Crystal; Symmetry; System; Method; Remark; Theoretical band gap [eV]; lab value
HfSnSe2S2; -; sheet; RPBE; doubtful: so small a gap may close between the k-points; 0.05; -
BN; P-6m2, No. 187; 2D sheet, 1 monolayer; LDA; -; 4.60; BN (P-6m2): optical gap = 6.1 eV (film, 1 layer, 10 K, deep-UV reflectance and photoluminescence)
Sr2HfSiO6; Fm-3m; (110) surface, 8.2 Å film; r2SCAN+D3(BJ); -; 1.62; -
(110)-oriented CoRh surface; P4/mmm, No. 123; 7.5 Å slab; PBE; -; 0.00; -